DFT results

BC8 carbon / r²SCAN / theoretical smallest direct gap 2.683 eV; vs measured: C (diamond, Fd-3m): smallest direct gap 7.4 eV (298 K)
C22H32O4 (space group P-1) / r2SCAN+D3(BJ)-ATM / volume 8 Å³ per atom
TiRhCoTl (space group F-43m, No. 216) / LDA / density of states within about 0.2 eV of the Fermi level 0.755 states/eV per atom / mean Fermi velocity 2.585 10⁵ m/s / spin polarisation near the Fermi level 25.45 % / largest spin moment on one atom 0.749 μB
Hf2TaMn3 (space group R-3m) / HSE03 / density of states within about 0.2 eV of the Fermi level 0.712 states/eV per atom / spin polarisation near the Fermi level -15.78 % / largest spin moment on one atom 3.845 μB
CoAg (space group R-3m), at 8 GPa / PBEsol / magnetic moment 0.8 μB per atom
Ba2HfNbO6 (space group Fm-3m, No. 225), +3% biaxial strain in the (111) plane / HSE12 / theoretical band gap 0.0 eV
Cd4HgTe2Se3 (space group Cm, No. 8), +3% biaxial strain in the (100) plane / mBEEF (remark: doubtful: the gap is so narrow that the bands may be crossed or inverted) / theoretical smallest direct gap 0.123 eV
MnAu9Cu2 (space group P4/mmm, No. 123) / PET-OMat-S (machine-learned potential) / lowest optical phonon at the zone centre (negative if imaginary) 38.73 cm⁻¹
CuCd2ScTe4 (space group I-42m, No. 121), on the lattice of CuCd2GaTe4 / HSE06 / theoretical smallest direct gap 2.380 eV / shear modulus (Hill average) 10.79 GPa / Young's modulus (Hill average) 30.31 GPa / elastic constant C11 62.80 GPa / elastic constant C12 49.62 GPa / elastic constant C13 47.95 GPa
Mn2Fe5Pd (space group P4mm) / MACE-MPA-0 (machine-learned potential) / volume 12 Å³ per atom
ScGe3S6H3 (space group R3m, No. 160) / PBEsol / formation energy -0.2 eV per atom
sodium uranate(V) (space group Pm-3m, No. 221) / r²SCAN / volume 16 Å³ per atom; vs measured: NaUO3 (Pnma): volume 14.11 Å³/atom (diffraction)
NaAs4N3O6 (space group P6/mmm) / LDA / formation energy -1.0 eV per atom
SrAuBi (space group P-6m2, No. 187) / RPA@r2SCAN / formation energy -0.7 eV per atom
C8H18N2O4 (space group C2/m, No. 12), at 4 GPa / r2SCAN+D3(BJ) / volume 7 Å³ per atom; vs measured: C8H18N2O4 (C2/m) at ambient pressure: volume 8.38 Å³/atom (298 K, diffraction)
Zn4SbP3Cl4 (space group Cm) / r2SCAN+D3(BJ) / formation energy -0.8 eV per atom
Cr2Mo5 (space group C2/m) / PBEsol / formation energy 0.1 eV per atom
Hf4Co2NiPd (space group Pmm2) / r²SCAN / volume 16 Å³ per atom
CaZnSi (space group P63/mmc) / r²SCAN / theoretical band gap 0.0 eV
PtNi2Cu3 (space group Amm2), +1.12% shear strain between [001] and [100] / PET-OMat-S (machine-learned potential) / energy relative to the unstrained cell 0.175 meV/atom / shear stress 0.414 GPa
Ir7Ag (space group Fmm2, No. 42) / PBEsol / density 21.00 g/cm³ / mean distance to the nearest neighbour 2.688 Å / lattice constant a 5.480 Å / lattice constant b 8.829 Å / lattice constant c 9.502 Å / mean distance from the Ir site to its 12 nearest neighbours 2.728 Å
Sc2Cu11AuIn2 (space group I4/mmm, No. 139) / r²SCAN (remark: doubtful: it includes the strain energy of another functional's geometry) / formation energy -0.1 eV per atom
Ba3ZrTi2O9 (space group Pmm2), +3% biaxial strain in the (010) plane / PBEsol / energy relative to the unstrained cell 17.14 meV/atom / mean in-plane stress, positive in tension 6.561 GPa
CsRbNiC2 (space group P-6m2, No. 187) / r2SCAN+rVV10 / formation energy 0.0 eV per atom
RbKPb2P2 (space group P3m1, No. 156) / PBEsol / formation energy -0.3 eV per atom
MgAlInSnO6 (space group R3, No. 146) / r²SCAN / electron effective mass 0.29 electron masses
Ag2CdGeS3Se (space group Cm, No. 8) / PET-OMat-S (machine-learned potential) / bulk modulus 51 GPa
HgIn4As4Te (space group R3m) / r²SCAN / volume 30 Å³ per atom
Zr2Ag2Mg3Sn (space group Fmmm) / r²SCAN / density 6.001 g/cm³ / mean distance to the nearest neighbour 2.974 Å / lattice constant a 8.244 Å / lattice constant b 8.576 Å / lattice constant c 9.234 Å / mean distance from the Mg site to its 12 nearest neighbours 3.073 Å
Ag6ZnGa (space group P-6m2, No. 187), at 6 GPa / PBEsol / reflectance at 589 nm 81.65 % / refractive index at 589 nm 0.933 / extinction coefficient at 589 nm 4.075 / refractive index at 193 nm 1.035 / extinction coefficient at 193 nm 1.535
RbIr3O6 (space group C2/m, No. 12) / HSE06 / theoretical band gap 0.0 eV
Cu2GaAlSe4 (space group C2) / PBEsol / theoretical band gap 0.5 eV; vs measured: CuAl0.5Ga0.5Se2 (alloy): band gap 2.21 eV (single crystal, 10 K, from A exciton series, wavelength-modulated reflectivity)